DFT results

| crystal | symmetry | case | functional | remark | result | experimental value |
|---|---|---|---|---|---|---|
| AlSc2Y2N5 | C2/m, #12 | (100) surface plane, 14.1 Å thick film | HISS | - | calculated min. direct gap 0.652 eV | - |
| MgCa2BaSi2O8 | P-3, #147 | - | HSE06+BSE | - | refractive index at λ = 589 nm from the Bethe–Salpeter equation 1.860 | - |
| IrKS2 | R-3m, #166 | neutral vacancy on the iridium sublattice, 28 atoms per supercell | mTASK | - | total spin moment ms of the cell 3 Bohr magnetons; maximum local spin moment 0.258 Bohr magnetons | - |
| AgRhBa2N | P4/mmm, #123 | gold substituting for silver, sublattice concentration 1/6 | PET-OMat-S (machine-learned potential) | - | substitution energy -0.92 eV | - |
| Ba4SnF10 | I4/m | (101) surface, 10.3 Å film | r2SCAN meta-GGA | - | electron affinity (EA) 0.45 eV | - |
| PdRuLa2 | Fm-3m, #225 | (110) surface plane, 5.0 Å thick film | r2SCAN meta-GGA | - | surface energy σ 0.68 J/m^2 | - |
| Nb6NiCu | I4/mmm | (100) surface, 4.6 Å film | HSE06 hybrid DFT | doubtful | DOS within ~0.2 eV of EF 0.796 states/eV per atom | - |
| Hg5Zn3Te8 | P1 | - | HSE06 hybrid DFT | - | calculated max. energy gap near EF 0.581 eV; calculated HOMO-LUMO energy gap ΔEHL 0.581 eV | - |
| hexagonal LaBr3 | P6_3/m, #176 | (0001) surface plane, 20.0 Å thick film | r2SCAN meta-GGA | - | calculated Eg 3.34 eV | bulk LaBr3 (P63/m): optical gap = 5.4 eV (10 K, synchrotron luminescence excitation spectra) |
| Zn4Ag | I4/m, #87 | (110) surface plane, 4.3 Å thick film | SCAN+rVV10 | doubtful | DOS within ~0.2 eV of EF 0.380 states/eV per atom | - |
| BeAs2 | C2/c, #15 | lead substituting for arsenic (site 2 of 5), sublattice concentration 1/16 | LAK | doubtful: it includes the strain energy of another functional's geometry | substitution energy 1.72 eV | - |
| Pt3SeS5 | Cm, #8 | 2D sheet, 1 layer thick | HSE06+D3 | - | calculated Eg 2.53 eV | - |
| CaTcF6 | Fm-3m | neutral Tc vacancy, 32-atom cell | rev-vdW-DF2 | doubtful: the average over energy may be far from the value at the Fermi level itself, and can even change the other way | DOS within ~0.4 eV of EF 1.388 states/eV per atom | - |
| PdBr3 | C2/m, #12 | - | TASK | - | DOS within ~0.2 eV of EF 0.980 states/eV per atom | - |
| Mn2Ag2AsS6 | C2/m | - | PET-OMat-S (machine-learned potential) | not the ground state | wavenumber of the lowest-lying optical phonon at the Brillouin zone centre (negative if imaginary) 25.75 cm⁻¹ | - |
| LaAg2SnGe | I4mm | - | r2SCAN meta-GGA | - | DOS within ~0.4 eV of EF 0.260 states/eV per atom | - |
| CuBa2PoO6 | Fm-3m, #225 | neutral antisite copper on the polonium sublattice, pure-element reservoirs, 40-atom supercell | MS-B86bl | doubtful: it includes the strain energy of another functional's geometry | E_f 3.14 eV | - |
| Al2ScN3 | P-6m2, #187 | neutral vacancy on the aluminum sublattice (site 3 of 3), pure-element reservoirs, 48-atom supercell | r2SCAN meta-GGA | - | E_f 7.71 eV | - |
| Y3C | Immm, #71 | (010) surface plane, 9.9 Å thick film | r²SCAN+SOC | - | calculated Eg 0.00 eV | - |
| W7Ta | P-4m2, #115 | - | vdW-DF-cx | doubtful: it includes the strain energy of another functional's geometry | mixing enthalpy (reference states: Ta and W, both in space group Pm-3n) -27.08 meV per atom | - |
| Pd3Pt5 | P4/mmm, #123 | neutral vacancy on the palladium sublattice (site 2 of 2), 32 atoms per supercell | DFT (PBEsol) | - | DOS within ~0.4 eV of EF 1.496 states/eV per atom | - |
| Mg2AuAg | Fm-3m | (110) surface, 13.8 Å film | HSE06 hybrid DFT | - | calculated Eg 0.00 eV | - |
| La2CdZnSbPO2 | I212121 | - | DFT (PBEsol) | - | ρ 6.641 g/cm3; average nearest-neighbour interatomic distance 2.512 Å; unit-cell parameter a 5.889 Å; cell length b 5.913 Å; unit-cell parameter c 18.39 Å; mean nearest-neighbour (NN) distance of antimony for a coordination number of 4 2.783 Å | - |
| Al3Pt2 | P-3m1, #164 | gallium substituting for platinum, sublattice concentration 1/18 | r2SCAN meta-GGA | - | unit-cell parameter a 4.232 Å; unit-cell parameter c 5.169 Å; mean distance between the dopant and its 11 nearest neighbours 2.762 Å; ΔV/V (per-atom volumes) 0.592 % | - |
| GaRh6Sc5 | Immm, #71 | - | HISS | - | DOS within ~0.4 eV of EF 0.185 states/eV per atom | - |
| Ge3SSeTe | Cm | neutral Ge interstitial, 24-atom cell | DFT (PBEsol) | - | maximum host-atom displacement 0.505 Å | - |
| Ir2Ba | P4_332, #212 | (001) surface plane, 6.7 Å thick film | TASK | - | calculated Eg 0.00 eV | - |
| HfV6P4 | P-6m2 | neutral P vacancy (9-fold site), 33-atom cell | r2SCAN meta-GGA | - | DOS within ~0.4 eV of EF 0.735 states/eV per atom | - |
| LiCN4H2O | P-1 | sheet, 2 layers | r²SCAN+D4 | - | cleaving energy 0.67 J/m^2 | - |
| PtPd3Fe | Cm, #8 | - | MACE-MPA-0 (machine-learned potential) | - | mean atomic volume 14.9 A^3/atom | - |
| Bi4S2SeTe3 | Imm2, #44 | - | r2SCAN meta-GGA | - | ρ 7.264 g/cm3; average nearest-neighbour interatomic distance 2.921 Å; unit-cell parameter a 4.362 Å; cell length b 6.095 Å; unit-cell parameter c 23.42 Å; mean nearest-neighbour (NN) distance of bismuth for a coordination number of 6 3.162 Å | - |
| TlCsTeSe2 | C2/m, #12 | - | DFT (PBEsol) | - | ΔHf -0.52 eV/atom | - |